Computed values

PBE gives NiFeB2 (space group Amm2, no. 38) (+2.4% isotropic strain within the (001) plane) (remark: doubtful) an elastic strain energy of 12.79 meV/atom.

PBE gives Cd3SeTe2 (space group Imm2, no. 44) (under biaxial strain of +2.25% in the (001) plane, other dimensions fixed) a direction-averaged hole mass mh (harmonic mean) of 0.095 m₀, an elastic strain energy of 8.632 meV/atom and an average in-plane stress (tensile positive) of 1.713 GPa.

HSE06@PBE gives ZnMg2O3 (space group P-3m1, no. 164) (+1.6% [0001] uniaxial strain, lateral dimensions fixed) a calculated energy band gap of 4.8 eV.

LAK gives Gd2O3 (space group P6/mmm) a volume of 20 A^3/atom. Measurements on Gd2O3 (Ia-3) find a volume of 15.70 Å³/atom (diffraction).